Mo₂TaW (No. 10), (001) biaxial strain, ε = -2% | PET-OMAD-S (machine-learned potential) | mean atomic volume: 15.7 Å^3/atom
Br₂Cr₂OTe (No. 25) | rev-vdW-DF2 | magnetic moment: 1.08 μB per atom
B₄O₁₂Sc₃Y (No. 155) | PBEsol (remark: doubtful) | m_e*: 5.55 m0
4H-silver, [1-100]–[0001] shear strain: +4.5% | PW91 | mean density of states in a window of roughly ±0.2 eV centred on E_F: 0.274 states/eV per atom | avg. Fermi velocity v_F: 13.16 10⁵ m/s
cubic zinc indium sulfide | PBEsol | m_e*: 0.12 m0
1T-TiTe2 (P-3m1) | PBE+D3(BJ) | a: 3.696 Å | c lattice constant: 6.370 Å | theoretical density: 6.677 g/cc | mean distance to the closest neighbouring atom: 2.748 Å | shortest Ti nearest-neighbour distance: 2.748 Å | first-shell Ti bond distance (max.): 2.748 Å [measured: a = 3.77, c = 6.49 Å (hexagonal), density 6.28 g/cm³]
2H-SnS2 (P-3m1), +2.25% shear strain between [11-20] and [0001] | LDA | calculated min. direct gap: 1.459 eV [measured: unstrained SnS2 (CdI2 type (C6), P-3m1): smallest direct gap 2.88 eV (direct transition, optical absorption)]
wurtzite BeTe (P63mc) | LDA | C33: 146.7 GPa | C44: 36.42 GPa
O₈TiV₂W (No. 6) | PW91 | mean density of states in a window of roughly ±0.4 eV centred on E_F: 0.374 states/eV per atom | spin polarization near the Fermi level: 73.10 % | maximum local spin moment: 1.547 Bohr magnetons
cadmium metastannate (CdSnO₃) (No. 12), (010) biaxial strain, ε = -1% | PBE | strain energy: 1.941 meV/atom | mean in-plane stress σ_∥ (positive = tensile): -1.907 GPa
HfTiV2O8 (Imm2) | PW91 | mean density of states in a window of roughly ±0.4 eV centred on E_F: 0.345 states/eV per atom | spin polarization near the Fermi level: 80.20 % | maximum local spin moment: 0.983 Bohr magnetons
AlTe₈V₄ (No. 216) | PBE | mean density of states in a window of roughly ±0.4 eV centred on E_F: 0.440 states/eV per atom | spin polarization near the Fermi level: -14.27 % | maximum local spin moment: 1.277 Bohr magnetons
B1 barium sulfide | PBEsol | ΔE_f: -2.14 eV per atom [measured: formation enthalpy -2.38 eV/atom (298 K, thermochemical tables)]
Zn2AsBr (P3m1) | LDA | minimum optical phonon frequency ω_min at the Γ point (imaginary modes negative): 37.91 1/cm
AsGaInP (No. 160) | PBE | calculated band gap E_g: 0.15 eV
CoFe₇Ni₅Pd (No. 99) | MACE-MPA-0 (machine-learned potential) | mean atomic volume: 11.8 Å^3/atom